Calculated properties

DFT (LDA) predicts that ZrGeO4 (No. 88) (at 15 GPa) has a volume per atom of 9.6 Å3/atom. Experimentally, ZrGeO4 (I41/a) at ambient pressure has a volume of 10.41 Å³/atom (diffraction).
N12-SX gives KBaBi (No. 216) (on the lattice of KBaSb) a calculated minimum direct band gap of 1.859 eV.
DFT-r2SCAN predicts that PbSi3CGe3 (No. 25) has a DOS within ~0.2 eV of EF of 0.010 states/eV per atom.
MACE-MPA-0 (machine-learned potential) gives ZnMoO4 (No. 13) (+1.5% uniaxial strain along [001]) a softest optical mode frequency at q = 0 (negative if unstable) of 77.28 cm⁻¹.
DFT-PBEsol predicts that In3P2N (No. 119) has a softest optical mode frequency at q = 0 (negative if unstable) of 55.75 cm⁻¹, an average κL at 300 K of 23.37 W/mK, an in-plane (⊥ c) lattice thermal conductivity at 300 K of 25.54 W/mK and a mean κ_lat of the monoisotopic crystal at T = 300 K of 23.44 W/mK.
DFT (LDA) predicts that Hf5GeN8 (No. 166) (remark: doubtful: it includes the strain energy of another functional's geometry) has a formation energy of -1.81 eV atom⁻¹.
DFT-HSE06 gives Ti3Ir2Pt (No. 123) (+2.4% biaxial strain in the (001) plane) a volume per atom of 15.3 Å3/atom.
r2SCAN+rVV10 gives WRu2Si (No. 123) a calculated electronic band gap of 0.00 eV.
DFT-r2SCAN predicts that Sr2SiO4 (No. 11) (at 4 GPa) (remark: without LO-TO splitting) has a highest Γ-point phonon frequency of 950 cm⁻¹.
r2SCAN0+SOC predicts that Na2AgPO4 (No. 121) has a calculated electronic band gap of 4.36 eV.
DFT-r2SCAN gives Mg4SeTe3 (Pm) a softest optical mode frequency at q = 0 (negative if unstable) of 43.12 cm⁻¹.
DFT-r2SCAN gives ordered CsKCdTe1.5Se0.5 (No. 5) a formation energy of -0.91 eV atom⁻¹.